Task: estimate the r²SCAN result for CrAg4 (P-1).
Answer: net magnetization 0.0 μB/atom

Task: estimate the rVV10+SOC result for HfZrVTe<sub>6</sub> (R3).
Answer: net magnetization 0.2 μB/atom

Task: estimate the r2SCAN+rVV10 result for MnGeSe<sub>4</sub> (C2/m) (in the ferromagnetic phase).
Answer: net magnetization 0.5 μB/atom

Task: estimate the vdW-DF2 result for BaLaFeNbO<sub>6</sub> (I-4).
Answer: net magnetization 0.4 μB/atom

Q: What does r²SCAN give for CoAu<sub>2</sub>CuSn<sub>2</sub> (C2/m)?
A: The net magnetization is 0.0 μB/atom.

Q: What does mTASK give for Y2CrAlO6 (P4/mmm) (remark: not the ground state)?
A: The net magnetization is 0.3 μB/atom.

Task: estimate the mBEEF result for alpha-Sr<sub>2</sub>VO<sub>4</sub> (I4/mmm) (under biaxial strain of +1.5% in the (001) plane).
Answer: net magnetization 0.1 μB/atom

Q: What does r²SCAN give for U<sub>3</sub>RuRh<sub>2</sub>Sn<sub>3</sub> (P-6) (under biaxial strain of +1.5% in the (0001) plane) (remark: doubtful)?
A: The net magnetization is 0.7 μB/atom.

Q: What does r²SCAN give for Ca<sub>3</sub>FeRuS<sub>8</sub> (R3m)?
A: The net magnetization is 0.3 μB/atom.

Task: estimate the GGA-PBEsol result for Y<sub>2</sub>CoRu<sub>2</sub> (Immm).
Answer: net magnetization 0.2 μB/atom

Task: estimate the GGA-PBEsol result for TbMnSb<sub>2</sub> (P4/nmm) (under biaxial strain of +1.2% in the (001) plane).
Answer: net magnetization 1.4 μB/atom

Task: estimate the SOGGA result for Mn<sub>2</sub>FeCoNi<sub>2</sub> (P3m1) (in the Mn<sub>2</sub>FePtNi<sub>2</sub> lattice).
Answer: net magnetization 2.1 μB/atom

Task: estimate the HSE result for Ag<sub>2</sub>Co<sub>5</sub>Cu (Cmmm).
Answer: net magnetization 1.2 μB/atom

Q: What does HSE give for Ca<sub>3</sub>CoNb<sub>2</sub>O<sub>9</sub> (P-3m1)?
A: The net magnetization is 0.2 μB/atom.

Q: What does TASK give for TiMnPtTl (F-43m) (remark: doubtful)?
A: The net magnetization is 0.7 μB/atom.

Q: What does r²SCAN give for TiMnIr (Imma) (in the ZrMnIr lattice)?
A: The net magnetization is 0.1 μB/atom.

Task: estimate the DFT-LDA result for USbTe (P4/nmm).
Answer: net magnetization 0.8 μB/atom
Experimentally, it has a saturation moment per atom of 0.6433 μB (2 K, vibrating-sample magnetometry).

Task: estimate the DFT-LDA result for CoPt<sub>2</sub>Ni<sub>5</sub> (I4/mmm).
Answer: net magnetization 0.7 μB/atom

Q: What does HSE give for MnFeCo<sub>3</sub>Ni<sub>3</sub> (Cccm)?
A: The net magnetization is 1.8 μB/atom.

Task: estimate the r²SCAN result for CsTmS2 (R-3m) (+2% biaxial strain in the (0001) plane, other dimensions held).
Answer: net magnetization 0.5 μB/atom

Q: What does r2SCAN+D3(BJ)-ATM give for BaOsF<sub>6</sub> (R-3m) (at a pressure of 5 GPa)?
A: The net magnetization is 0.2 μB/atom.

Task: estimate the HLE17 result for VCrPt<sub>2</sub> (P4/mmm) (remark: doubtful: the run may have ended in a false, metastable or unconverged electronic or spin state).
Answer: net magnetization 1.3 μB/atom

Q: What does GGA-PBEsol give for Mn<sub>2</sub>GeSe<sub>4</sub> (I-42m) (-0.8% axial strain in the [001] direction)?
A: The net magnetization is 0.0 μB/atom.

Task: estimate the GGA-PBEsol result for Ba<sub>2</sub>NiN<sub>2</sub> (I4/mmm).
Answer: net magnetization 0.4 μB/atom